Simulation summary

Formula & Symmetry & expt. & Theory & Average volume per atom [A^3/atom] \\
\hline
La2Te5O13 & P-1, triclinic & - & r²SCAN+rVV10 & 16.5 \\
Nb2Co2InBi & I-42d, tetragonal & - & r2SCAN & 17.9 \\
ordered LaNi2Sn0.5Ge1.5 & P-4m2, tetragonal & - & r2SCAN & 17.8 \\
RaY2NiO5 & Immm, orthorhombic & - & r²SCAN+U & 14.0 \\
Zr3Cu3Zn8 & Immm, orthorhombic & - & r2SCAN & 15.2 \\
Ca6N3HBr2 & P-3m1, trigonal & - & r2SCAN & 18.9 \\
Ba2Ti6O13 & C2/m, monoclinic & - & r²SCAN+U & 12.8 \\
ScNbCo2Sb2 & Pmn21, orthorhombic & - & r2SCAN & 17.8 \\
BiNi2FeO6 & R3, rhombohedral & - & r²SCAN+U & 11.0 \\
Ca2MgRh4P3 & P-4m2, tetragonal & - & r2SCAN & 16.4 \\
Ba2TaAs3 & Cmcm, orthorhombic & - & r²SCAN+rVV10 & 28.2 \\
Hf8Zn2C3N3 & P-3m1, trigonal & - & r2SCAN & 14.0 \\
RbLuO2 & P63/mmc & RbLuO2 (R-3m): volume = 15.98 Å³/atom (diffraction) & r2SCAN & 16.2 \\
Mg9GaSn2 & P4/mmm, tetragonal & - & r2SCAN & 21.5 \\
LiY2AgSe4 & P2/m, monoclinic & - & r2SCAN & 23.8 \\
Ba3SiS5 & I4/mcm & Ba3SiS5 (Pnma): volume = 27.44 Å³/atom (diffraction) & r²SCAN+rVV10 & 26.6 \\
DyPtF7 & P21/c, monoclinic & - & r2SCAN & 13.9 \\
Rh3Pt & Pm-3m, cubic & - & r2SCAN & 14.1 \\
Li3Ca2NbO6 & C2/m, monoclinic & - & r2SCAN & 11.4 \\
YCo2Ga2 & I4/mmm, tetragonal & - & r2SCAN & 16.3 \\
Cs3Pb2NpSe6 & C2/m, monoclinic & - & r²SCAN+rVV10 & 33.9 \\
SrBi4Cu3O12 & Im-3, cubic & - & r²SCAN+U & 13.3 \\
KTl(BH4)2 & R-3m & - & r2SCAN & 12.5 \\
RhGeSe & P21, monoclinic & - & r2SCAN & 17.9 \\